Computed values

Compound & Symmetry & Case & Functional & Remark & Volume per atom [Å³/atom] & observed \\
\hline
C6H18Si2Te & C2/c & - & r2SCAN+rVV10 & - & 10.7 & - \\
trigonal InAl₅As₃P₃ & P3m1, no. 156 & at p = 3 GPa & CHGNet 0.3.0 (machine-learned potential) & - & 22.0 & - \\
Ru2CoNiAl4 & P4mm & - & vdW-DF3-opt1 & - & 12.5 & - \\
hexagonal Hf₅Si₃ & P6₃/mcm, no. 193 & - & mBEEF & - & 17.9 & - \\
hexagonal KAs₄N₃O₆ & P6/mmm, no. 191 & - & r2SCAN+D3(BJ) & - & 15.7 & - \\
monoclinic WZrSiGe₃ & C2, no. 5 & - & PBEsol & - & 15.8 & - \\
Re2GaC & P-6m2 & - & PET-OMAD-S (machine-learned potential) & - & 12.2 & - \\
tetragonal Hg₂PbSiP₄ & I4̄, no. 82 & - & SG4 & - & 23.4 & - \\
InAlB2N4 & I-42m & - & HSE06 & - & 8.9 & - \\
BaCuO6I & P-31m & - & PBEsol & - & 15.3 & - \\
Ag2HfTeO6 & R3 & - & HSE06 & - & 14.1 & - \\
rhombohedral PdAg₆ & R3̄m, no. 166 & at p = 10 GPa & r2SCAN & - & 15.8 & - \\
orthorhombic In₂Al₃PAs₄ & Imm2, no. 44 & - & PBEsol & - & 24.3 & - \\
trigonal Ni₂TeSe₆ & P3̄1m, no. 162 & - & PBEsol & - & 19.7 & - \\
MgZnGa & P63/mmc & - & HSEsol & - & 17.3 & - \\
cubic Cr₃Sn & Pm3̄n, no. 223 & - & SOGGA & - & 13.2 & - \\
hexagonal LaPdAs & P6̄m2, no. 187 & - & PET-MAD-S 1.6 (machine-learned potential) & - & 22.5 & - \\
Fe3Al & Fm-3m & - & LDA & doubtful & 10.6 & - \\
orthorhombic V₆MnCo & Cmmm, no. 65 & at p = 10 GPa & r2SCAN+rVV10 & - & 11.7 & - \\
triclinic C₆H₄ClNO₂ & P1, no. 1 & at p = 2 GPa & r2SCAN+D3(BJ) & - & 9.8 & C6H4ClNO2 (P1) at ambient pressure: volume 11.08 Å³/atom (90 K, diffraction) \\
orthorhombic Ti₅Ir₆Al & Immm, no. 71 & - & r2SCAN+rVV10 & - & 14.5 & - \\
tetragonal Ba₂HfSe₄ & I4/mmm, no. 139 & - & r2SCAN & - & 31.1 & - \\
rock salt chromium monocarbide & - & - & r2SCAN & doubtful & 8.9 & - \\
Lu4P3Bi & Pm-3m & - & PBEsol & - & 22.5 & - \\